Calculated properties

[PBEsol0] 1T-hafnium(IV) selenide (P-3m1): calculated lowest direct bandgap = 2.813 eV [measured: smallest direct gap = 2.02 eV (1T, reflectivity)]
[HSEsol] RuNbO4 (Cmmm), +0.8% uniaxial strain along [100]: highest spin magnetic moment among all atomic sites = 0.731 Bohr magnetons
[DFT-PBE] Ta4VCN4 (Cm), -1.5% uniaxial strain along [001]: D(E) averaged from about 0.2 eV below to about 0.2 eV above EF = 0.404 states/eV per atom, energy difference ΔE with respect to the unstrained lattice = 3.840 meV atom⁻¹, stress along the uniaxial loading direction (positive for tension) = -7.364 GPa
[WC] Cd2Zn3S3Se2 (R3m), +0.8% biaxial strain in the (0001) plane: electron band mass = 0.13 m_e
[MACE-MPA-0+D3(BJ) (machine-learned potential)] AlVO4 (aluminium orthovanadate) (Cmmm): B0 = 207 GPa
[DFT-PBEsol] Y3Pd4 (R-3), +4.5% uniaxial strain along [0001]: D(E) averaged from about 0.4 eV below to about 0.4 eV above EF = 0.531 states/eV per atom, energy difference ΔE with respect to the unstrained lattice = 11.79 meV atom⁻¹, stress along the uniaxial loading direction (positive for tension) = 4.069 GPa
[DFT-r2SCAN] MoFe2B4 (Immm), -1.5% uniaxial strain along [010]: net magnetic moment μ = 0.29 Bohr magnetons per atom
[optB88-vdW] TiPtSiP (P4/nmm), on the lattice of ZrPtSiP: D(E) averaged from about 0.2 eV below to about 0.2 eV above EF = 0.521 states/eV per atom
[B3LYP] BiCuSeO (P4/nmm), at 16 GPa: calculated lowest direct bandgap = 2.355 eV
[WC] ordered GeS0.5Se1.5 (C2) (remark: doubtful: it includes the strain energy of another functional's geometry): enthalpy of formation = -0.23 eV/atom
[PET-OMAD-S (machine-learned potential)] TiSnS4 (I-4): GH = 8.85 GPa, modulus of elasticity (Hill average) = 21.58 GPa, stiffness matrix element C11 = 21.34 GPa, stiffness matrix element C12 = 1.37 GPa, stiffness matrix element C13 = 13.81 GPa, stiffness matrix element C33 = 31.30 GPa
[SevenNet-0 (machine-learned potential)] Sc2LaAlO6 (R3): stiffness matrix element C44 = 57.38 GPa, VRH Poisson's ratio = 0.322, polycrystalline longitudinal elastic wave velocity vl = 7.093 km/s, isotropic aggregate VS = 3.633 km/s, elastic Debye temperature θD = 525.1 K
[PBE+D3(BJ)] ordered NbS1.25Se0.75 (P3m1), +3% biaxial strain in the (0001) plane (remark: doubtful): D(E) averaged from about 0.4 eV below to about 0.4 eV above EF = 0.715 states/eV per atom
[PET-OMat-S (machine-learned potential)] ZrMo3N4 (Cmmm): B0 = 290 GPa
[DFT-r2SCAN] ordered PbTe0.5S0.5 (Cm): ⟨d⟩ from the Pb site to its 4 NNs = 3.063 angstrom
[DFT-PBEsol] Cd3InScO6 (R3m): D_calc = 6.098 g/cm^3, average nearest-neighbor distance = 2.155 angstrom, unit cell dimension a = 3.520 angstrom, c-axis length = 45.15 angstrom, ⟨d⟩ from the Sc site to its 6 NNs = 2.226 angstrom
[rev-vdW-DF2] RbTeSeO6 (Imma) (remark: doubtful: it includes the strain energy of another functional's geometry): enthalpy of formation = -1.10 eV/atom
[SevenNet-l3i5 (machine-learned potential)] ordered LaSi0.5Ge0.5 (Pmn21) (remark: without LO-TO splitting): highest-frequency Γ mode without LO–TO splitting = 210 cm-1
[GW (G₀W₀@PBE)] SnPbGe2Se4 (Pm), +2.25% biaxial strain in the (001) plane: calculated lowest direct bandgap = 1.071 eV
[DFT-r2SCAN] KFeTe2 (C2/c): net magnetic moment μ = 0.00 Bohr magnetons per atom
[MACE-MPA-0+D3(BJ) (machine-learned potential)] ordered WS0.5Se1.5 (Pmn21), -1.5% biaxial strain in the (001) plane: energy difference ΔE with respect to the unstrained lattice = 6.636 meV atom⁻¹, average in-plane normal stress (+ tensile, − compressive) = -3.572 GPa
[DFT-r2SCAN] Zn4InAlO7 (P63/mmc): electron band mass = 0.26 m_e
[MACE-MPA-0 (machine-learned potential)] La2PbSnO6 (R-3), +1.2% uniaxial strain along [11-20]: volume = 16.8 A^3/atom
[DFT-PBEsol] IrPtSi2 (P21/m), +1.5% biaxial strain in the (010) plane, other dimensions held: average nearest-neighbor distance = 2.422 angstrom, min. Pt–1NN distance = 2.459 angstrom, longest Pt bond length in the first coordination shell = 3.049 angstrom
[rev-vdW-DF2] alpha-germanium(II) selenide, +1.5% uniaxial strain along [001]: calculated VBM–CBM gap = 0.68 eV [measured: unstrained GeSe (orthorhombic, Pnma): band gap = 1.16 eV]
[r2SCAN+rVV10] Bi3SbTe6 (C2/m) (remark: doubtful: it includes the strain energy of another functional's geometry): enthalpy of formation = -0.23 eV/atom
[LAK] CrZr4NbN6 (P-3m1): calculated VBM–CBM gap = 0.00 eV
[DFT-PBE] Na6SbBi (P-6m2): volume = 30.6 A^3/atom
[r2SCAN0] AlTaO4 (aluminum orthotantalate) (Cmmm): calculated VBM–CBM gap = 4.46 eV
[DFT-PBE] Na3AsP2H18 (P-3m1), -1.5% biaxial strain in the (10-10) plane: volume = 9.1 A^3/atom
[r2SCAN+rVV10] TiMoN2 (P-3m1), on the lattice of HfMoN2 (remark: doubtful): D(E) averaged from about 0.2 eV below to about 0.2 eV above EF = 0.293 states/eV per atom
[DFT-PBE] Pb2HfZrO6 (P4/mmm) (remark: doubtful): hole effective mass mh* harmonically averaged over directions = 1.681 m_e